DFT results

compound  space group  case  method  computed band gap [eV]  lab value
gallium monoarsenide  P4_2/mnm, tetragonal  (100) surface plane, 13.8 Å film  DFT-PBEsol  0.87  bulk GaAs (zincblende, F-43m): band gap = 1.42 eV (300 K, spectroscopic ellipsometry)
Al2Cu  P21/m  (010) surface, 8.4 Å film  DFT-HSE06  0.00  bulk Al2Cu (Al2Cu type, I4/mcm): band gap = 0 eV (a metal, no gap)
V2AlScO8  I-4m2, tetragonal  -  AM05  2.48  -
In2Sr2O5  C2/m, monoclinic  (100) surface plane, 14.4 Å film  DFT-HSE06  2.64  -
CSi3  P-4m2  -  DFT-HSE06  0.60  -
LaB7C  P-6m2, hexagonal  -  HSE12  0.00  -
Ta2W9Mo  P-3m1  -  DFT-PBEsol  0.00  -
Mg3Ca4  R-3, rhombohedral  -  HSEsol  0.00  -
Pd4CaP2  P4_2/mnm, tetragonal  (001) surface plane, 5.5 Å film  DFT-PBEsol  0.00  -
Ga4Cu2NiSr  R-3m, rhombohedral  (10-10) surface plane, 4.7 Å film  DFT-HSE06  0.00  -
Y2OS2  P2_1/c, monoclinic  (001) surface plane, 13.4 Å film  r²SCAN+rVV10  2.87  -
Ni2PtCo3  -  thin (001)-oriented layer, about 10 Å thick, with Cu for the outermost Co  HISS  0.00  -
Zn4Mn3Sc2  Fmmm, orthorhombic  -  r²SCAN+rVV10  0.00  -
Pb2NaK2Cl8  P-1, triclinic  -  DFT-r2SCAN  0.00  -
La2Au2Al  P4/mbm  -  DFT-r2SCAN  0.00  -
Au2PdLa3Mg3  P-62m, hexagonal  (10-10) surface plane, 6.7 Å film  DFT-HSE06  0.00  -
DyNiSb2  P4/nmm  -  LDA+U  0.00  -
Ga4Ir2Sc3  C2/m, monoclinic  (001) surface plane, 13.9 Å film  DFT-HSE06  0.00  -
NaAgAlBS4  C2  -  DFT-PBEsol  2.25  -
Nb4B2SnAs  P-6m2, hexagonal  (11-20) surface plane, 6.6 Å film  DFT-HSE06  0.00  -
AgTeCl6  Fm-3m, cubic  -  PBEsol+D3(BJ)  0.00  -
MoTiSe4  C2/m, monoclinic  2D sheet, 2 layers  optB86b-vdW  0.00  -
ordered In0.5Ga0.5AlS2Se  Cm, monoclinic  -  B1WC  2.38  -
In2TeSe  P-3m1  sheet, 1 layer  DFT (LDA)  1.03  -